First-principles data

Ga₂Ni₂O₅ (space group No. 194) | DFT (r2SCAN) | max. atomic spin moment ms 1.630 Bohr magnetons
TiHfPb₂O₆ (space group No. 38) | SevenNet-0 (machine-learned potential) | frequency of the lowest Γ-point optical mode (negative values denote imaginary frequencies) -30.47 cm⁻¹
VWN (space group P4/nmm), on the lattice of ZrWN | DFT (r2SCAN) | calculated E_gap 0.00 eV
TaN (space group P63mc) | DFT (r2SCAN) | mean atomic volume 13.0 Å³ per atom [measured: TaN (P6/mmm): volume 11.31 Å³/atom (diffraction)]
TiWO₄ (space group No. 65), (001) biaxial strain, ε∥ = +1.5%, ε⊥ = 0 | DFT (PBEsol) | density of states within about 0.2 eV of the Fermi energy 0.603 states/eV per atom | strain energy per atom 7.812 meV atom⁻¹ | mean in-plane normal stress in the tension-positive convention 8.207 GPa
Sr₂AsNbO₆ (space group No. 123) | DFT (PBEsol) | ΔHf -2.47 eV atom⁻¹
Nb₂TaB₂ (space group No. 127), +3% (001) biaxial strain | DFT (LDA) | calculated E_gap 0.00 eV
NiNa₂GeO₄ (space group No. 164) | PET-OMat-S (machine-learned potential) | mean atomic volume 13.4 Å³ per atom
MoWP₃N (space group No. 8) | DFT (PBEsol) | mean atomic volume 13.0 Å³ per atom
Co₂LaB₂ (space group No. 139), +0.8% (001) biaxial strain | SevenNet-0 (machine-learned potential) | strain energy per atom 1.405 meV atom⁻¹ | mean in-plane normal stress in the tension-positive convention 2.082 GPa
Re₃LaSi₂ (space group No. 191), +2% (0001) biaxial strain | DFT (PBE) (remark: doubtful: the k-mesh, or the interpolation on it, may be too coarse) | density of states within about 0.2 eV of the Fermi energy 0.812 states/eV per atom
Mo₇NbN₈ (space group No. 156) | PET-OMat-S (machine-learned potential) (remark: without LO-TO splitting) | ω_max(Γ) 604 cm⁻¹
SnAu₅ (space group No. 155) | DFT (PBEsol) | cell parameter a 5.079 angstrom | unit-cell edge length c 14.39 angstrom | mass density 17.10 g/cc | mean nearest-neighbour distance 2.895 angstrom [measured: a = 5.092, c = 14.333 Å (diffraction), density 16300 kg/m³ (ζ')]
Pb₂MnBa (space group No. 139) | DFT (r2SCAN) | density of states within about 0.2 eV of the Fermi energy 0.622 states/eV per atom | max. atomic spin moment ms 4.003 Bohr magnetons
GeTa₄C₄Sn (space group No. 156) | r²SCAN+rVV10 | density of states within about 0.2 eV of the Fermi energy 0.264 states/eV per atom
Hf3Ta2 (space group P3m1) | DFT (LDA) (remark: doubtful: it includes the strain energy of another functional's geometry) | ΔHf 0.21 eV atom⁻¹